DFT results

crystal, symmetry, case, method, remark, result, observed
HfO2, P42/nmc, "(100) surface, 7.2 Å film", DFT (PBEsol), doubtful: it includes the strain energy of another functional's geometry, surface energy per unit area 1.15 J/m², -
MnFe2Ni, Pmmm, -, DFT (PBE), doubtful, E_f -0.01 eV/atom, -
WMoS4, Cm, "sheet, layer number N = 1", HSE06 hybrid DFT, -, calculated band gap 2.38 eV, "WMoS4 (alloy, P63/mmc): optical gap = 1.87 eV (1 layer, reflectance contrast at room temperature)"
Hf3Ti3N4O6, Amm2, "neutral oxygen vacancy defect (next to 4 Ti), 48-atom supercell, referenced to the pure elements", r2SCAN meta-GGA, -, energy of formation 5.33 eV, -
PdNiSi2, P21/m, -, DFT (PBEsol), -, E_f -0.59 eV/atom, -
PbS, P63mc, "(10-10) surface, 10.7 Å film", PW91, -, ionization potential (IP) 5.01 eV, PbS (Fm-3m): ionisation energy = 5 eV (photoemission threshold)
molybdenum mononitride, Amm2, "niobium dopant on a molybdenum site, biaxial ε∥ = -3% on (10-10), doping level 1/16", DFT (PBEsol), -, substitution energy E_sub -1.56 eV, -
Rh3Si2, -, "(0001) film, roughly 10 angstroms thick", DFT (PBEsol), -, density of states N(E) averaged over approximately EF ± 0.2 eV 0.543 states/eV per atom, -
Li4SnGe3N4O4, P1, -, PBE+D3, -, orientationally averaged effective hole mass (harmonic average) 0.877 m_e, -
La7RuPdTe2, Cm, "neutral lanthanum vacancy defect (site 1 of 7), 33-atom supercell", DFT-LDA, "doubtful: the average over energy may be far from the value at the Fermi level itself, and can even change the other way", density of states N(E) averaged over approximately EF ± 0.4 eV 1.046 states/eV per atom, -
SnPtSSe3, P3m1, "neutral tin on the selenium site (site 3 of 3), 24-atom supercell", PBE+D3(BJ), -, mean outward displacement of first-shell atoms from the defect site 0.017 Å; maximum host-atom displacement 0.217 Å, -
W4S3O5, -, "neutral O vacancy (site 4 of 4) in a sheet, 36-atom cell", PBEsol0, doubtful, EA 3.79 eV, -
LiInW2O6, Fm-3m, -, DFT (PBEsol), -, ρ 8.114 g/cc; average nearest-neighbor distance 2.119 Å; lattice parameter a 7.826 Å; avg. distance from Li to its 3 NNs 2.767 Å; avg. distance from In to its 3 NNs 2.767 Å, -
Hf3S4Se2, -, "phosphorus dopant on a sulfur site (site 3 of 4) in a sheet, site fraction 1/12", DFT (PBE), -, lattice parameter a 3.658 Å; unit cell dimension b 19.15 Å; height difference Δz between the highest and lowest atoms 3.148 Å; mean dopant-site bond length (CN = 3) 2.540 Å; ΔA_atom/A_atom -0.847 %, -
PtSeTe, P-3m1, "iron dopant on a platinum site (next to 6 Te), site fraction 1/8", DFT (PBE), -, density of states N(E) averaged over approximately EF ± 0.4 eV 0.447 states/eV per atom; spin polarization near EF -12.40 %; net magnetic moment of the simulation cell (spin only) 1.116 μB; highest spin moment of any atom 0.987 μB, -
zinc-blende SiGe, F-43m, "As substituting for Ge, 12.5% As", revTPSS, doubtful, net magnetic moment of the simulation cell (spin only) 0.003 μB; highest spin moment of any atom 0.000 μB, -
rock-salt indium monoselenide, -, -, DFT-LDA, -, density of states N(E) averaged over approximately EF ± 0.4 eV 0.481 states/eV per atom, -
MgCdZnS3, P3m1, "Ga substituting for Cd (site 2 of 2), 1 in 6", DFT (PBE), -, calculated max. energy gap near EF 1.309 eV; calculated energy gap between occupied and unoccupied states 0.000 eV, -
RuO2, P42/mnm, "(001) surface, 7.7 Å film", DFT (PBEsol), -, average nearest-neighbor distance 1.881 Å; geometric slab thickness excluding atomic radii 6.016 Å; min. internuclear distance 1.828 Å, -
epsilon-Au3In, -, -, DFT (PBEsol), -, lattice parameter a 4.711 Å; unit cell dimension b 5.927 Å; cell length c 5.128 Å; ρ 16.37 g/cc; average nearest-neighbor distance 2.899 Å; min. internuclear distance 2.895 Å, "a = 4.746, b = 5.864, c = 5.168 Å (X-ray diffraction, on the paper's own axes)"
ScIn3Ga2N6, Cm, -, PET-OMAD-S (machine-learned potential), -, incompressibility 145 GPa, -
GeSi7, R3m, "neutral Si vacancy (site 3 of 7), 32-atom cell, Si-rich", DFT (PBEsol), -, energy of formation 2.42 eV, -
MgZn3S4, P-43m, -, DFT (PBE), -, E_f -0.95 eV/atom, -
SnGeSeTe, Pm, -, rev-vdW-DF2, -, average spacing between adjacent layers 11.58 Å, -
cubic zirconium nitride, -, -, DFT (PBE), -, lattice parameter a 4.596 Å; ρ 7.199 g/cc; average nearest-neighbor distance 2.298 Å; min. internuclear distance 2.298 Å, "a = 4.578 Å (fcc), density = 7.349 g/cm³ (NaCl type, X-ray density)"
(110) AuSn3 surface, P4/mmm, film thickness 6.3 Å, DFT-LDA, doubtful, density of states N(E) averaged over approximately EF ± 0.2 eV 0.589 states/eV per atom, -
Bi2Sb2Te5Se, P1, -, DFT (PBE), -, lattice parameter a 4.347 Å; unit cell dimension b 7.527 Å; cell length c 10.91 Å, -
germanium diselenide, P-3m1, "sheet, 2L", RPBE+D3, -, density of states N(E) averaged over approximately EF ± 0.2 eV 0.210 states/eV per atom, -
(110) zinc oxide surface, F-43m, film thickness 6.4 Å, HSE06@PBE, -, EA 4.43 eV, "ZnO (wurtzite, P63mc): electron affinity = 4.35 eV"
GaBP2, R3m, "neutral gallium vacancy defect, biaxially strained by +1% in the (0001) plane ({111} in cubic notation), cell of 28 atoms, elemental reference states", DFT-LDA, doubtful: it includes the strain energy of another functional's geometry, energy of formation 2.94 eV, -
NbWS4, P-6m2, "tantalum dopant on a niobium site, site fraction 1/4", r²SCAN+rVV10, -, substitution energy E_sub -0.03 eV, -
(10-10) TiCoSi surface, P-62m, film thickness 10.3 Å, DFT (PBEsol), -, density of states N(E) averaged over approximately EF ± 0.2 eV 0.903 states/eV per atom; spin polarization near EF -13.64 %; highest spin moment of any atom 0.708 μB, -